Calculated properties

formula	symmetry	system	experiment	theory	remark	result
orthorhombic AuPdNiGa	Pmmm, orthorhombic	-	-	DFT (LDA)	-	enthalpy of formation -0.34 eV atom⁻¹
triclinic C₁₄H₁₂O₈S₄	P1̄, triclinic	-	-	HSE06+D3(BJ)	-	calculated minimum direct band gap 1.612 eV; m_h* (harmonic average over directions) 2.168 m₀
β-Nb2C	P-31m	-	NbC0.5 (alloy, orthorhombic): band gap = 0 eV (a metal, no gap)	MS-B86bl	-	calculated bandgap 0.00 eV
MoSi2-type Au2Al	I4/mmm	-	-	WC	-	density of states within about 0.2 eV of the Fermi energy 0.232 states/eV per atom; ⟨v_F⟩ 11.75 10⁵ m/s; arithmetic mean of the Voigt and Reuss shear moduli 36.51 GPa; Young's modulus (Voigt–Reuss–Hill average) 101.8 GPa; Poisson's ratio (Voigt–Reuss–Hill average) 0.394
tetragonal SrCaSe₄	P4/nbm, tetragonal	on the lattice of SrCaTe4	-	evGW0@PBEsol	-	calculated bandgap 2.13 eV
orthorhombic Cu₂ZnPbS₄	Ama2, orthorhombic	-	-	MACE-MPA-0 (machine-learned potential)	without LO-TO splitting	highest-frequency Γ mode without LO–TO splitting 283 cm-1
orthorhombic Sc₄SbS₂	Cmcm, orthorhombic	-	-	HISS	-	density of states within about 0.4 eV of the Fermi energy 0.375 states/eV per atom
CuMnO2	P-1	+1% uniaxial strain along [100]	unstrained CuMnO2 (triclinic low-temperature crednerite (C-1 setting), P-1): ordered moment = 3.03 μB (for Mn, 4 K, neutron powder diffraction)	mBJ	-	largest on-site spin moment 3.562 Bohr magnetons
trigonal Cd₅MgSe₄Te₂	P3m1, trigonal	+0.8% uniaxial strain along [11-20]	-	DFT (r2SCAN)	-	calculated minimum direct band gap 0.654 eV
tetragonal KGaTe₂	I4̄2d, tetragonal	-	-	hybrid DFT (HSE06)	-	average volume per atom 36.9 Å³/atom
trigonal TiTa₃Si₂C₆	P3m1, trigonal	-	-	DFT-PBEsol	-	calculated bandgap 0.00 eV
tetragonal AgAu₂InBi₂	P4̄m2, tetragonal	-	-	DFT-PBEsol	-	average volume per atom 24.7 Å³/atom
trigonal Ge₃Sn₄	P3̄m1, trigonal	-	-	RPA@r2SCAN	-	enthalpy of formation 0.25 eV atom⁻¹
cubic Cs₂ScAgCl₆	Fm3̄m, cubic	-	a = 10.452 Å (elpasolite (cubic K2NaAlF6 type), powder X-ray diffraction)	hybrid DFT (HSE06)	-	theoretical density 3.566 g/cm^3; average nearest-neighbour interatomic distance 2.774 Å; cell length a 10.55 Å; average Cl-site bond length (first coordination sphere) 2.498 Å
hexagonal LaFe₂Ge	P6₃/mmc, hexagonal	-	-	PBEsol+SOC	-	calculated bandgap 0.00 eV
monoclinic GeSi₅C₂	Pm, monoclinic	-	-	BEEF-vdW	-	calculated bandgap 0.00 eV